DFT results

Crystal & Space group & Functional & Remark & Formation energy per atom [eV/atom] & measured \\
\hline
RhCs3Cl6 & R-3, no. 148 & PBEsol & - & -1.53 & - \\
Sn2CaTe3 & Immm, no. 71 & r2SCAN & - & -0.79 & - \\
Ba2GeTe4 & P2_1/m, no. 11 & r2SCAN+SOC & doubtful: it includes the strain energy of another functional's geometry & -1.24 & - \\
CdNiLa2O6 & R-3, no. 148 & PBEsol & - & -2.24 & - \\
Cs3KPd2H4 & Amm2 & PET-MAD-S 1.6+D3(BJ) (machine-learned potential) & - & -0.27 & - \\
Ni9Nb4Ti2 & C2/m, no. 12 & r2SCAN+rVV10 & doubtful: it includes the strain energy of another functional's geometry & -0.17 & - \\
InAsS2 & R-3m & PBEsol & - & -0.17 & - \\
silicon diselenide & P6_3/mmc, no. 194 & LDA & - & 0.01 & SiSe2 (Ibam): formation enthalpy -180 kJ/mol (298 K, thermochemical tables) \\
Ga2Au4FeMn & P4/mmm, no. 123 & MACE-MPA-0 (machine-learned potential) & doubtful: it relaxed to a cell whose proportions differ from the given one's by over 8% & -0.04 & - \\
Fe2TiSr3O9 & P4/mmm, no. 123 & LDA & doubtful: it includes the strain energy of another functional's geometry & -2.90 & - \\
SnV2TiS8 & P2/m, no. 10 & HSE06+D3(BJ) & - & -1.04 & - \\
C2H6S6 & P2_1/c, no. 14 & MS1 & doubtful: it includes the strain energy of another functional's geometry & 0.02 & - \\
Co7Ti & P-6m2, no. 187 & MS-B86bl & doubtful & -0.06 & - \\
Ga3Sr4Ge & Pmm2, no. 25 & LAK & doubtful: it includes the strain energy of another functional's geometry & -0.49 & - \\
RuVMo2N2 & Amm2 & r2SCAN & - & -0.26 & - \\
Al8Ni4RhCo & P2/m, no. 10 & TM & doubtful: it includes the strain energy of another functional's geometry & -0.63 & - \\
CaGe2Te3 & Immm, no. 71 & WC & doubtful: it includes the strain energy of another functional's geometry & -0.57 & - \\
Sc7Ge2Te2 & Imm2, no. 44 & LDA & doubtful: it includes the strain energy of another functional's geometry & -0.89 & - \\
Ga2MgTe4 & Aem2, no. 39 & AM05 & doubtful: it includes the strain energy of another functional's geometry & -0.44 & - \\
Al5InNP3As2 & Pm & r2SCAN & - & -0.57 & - \\
InGaP2 & Cmmm & PBEsol & - & 0.22 & - \\
ScNaSnS4 & Imma & PET-OMat-S (machine-learned potential) & - & -1.10 & - \\
Bi2InMgPd8Mn4 & C2/m, no. 12 & r2SCAN & - & -0.45 & - \\
V2Rh3 & Immm & PET-MAD-S 1.6 (machine-learned potential) & - & -0.38 & - \\